Formula  Symmetry  System  Functional  Remark  Result  experiment
rhombohedral MgCdHf2O6 (magnesium cadmium hafnium oxide)  R3  -  LDA  -  volume per atom 12 Å3/atom  -
Co2Ni  Cm  -  LDA  doubtful: it includes the strain energy of another functional's geometry  ΔHf 0.0 eV atom⁻¹  -
FeCo3PtNi3  Pmm2  -2.4% uniaxial strain along [010]  EAM (force field)  -  volume per atom 11 Å3/atom  -
Mg3ZnS3Se  Pmm2  -1% biaxial strain in the (001) plane  WC  -  E_strain 0.762 meV/atom; average in-plane stress (tensile positive) -0.539 GPa  -
trigonal W2Sn2Se7Te  P3m1  -  vdW-DF-C09  -  electronic DOS in a window of about ±0.4 eV centered on the Fermi energy 0.282 states/eV per atom  -
monoclinic ZrSe2 (zirconium selenide)  P2_1/c  -  GGA-PBEsol  -  calculated Eg^dir 0.535 eV  ZrSe2 (P-3m1): smallest direct gap = 1.61 eV
KBiHf2O6  Pmm2  at 7.5 GPa  HSE06@PBE  -  calculated E_gap 5.1 eV  -
trigonal In2Ga3AlAs6 (indium gallium aluminum arsenide)  P3m1  -  GGA-PBEsol  -  ΔHf -0.3 eV atom⁻¹  -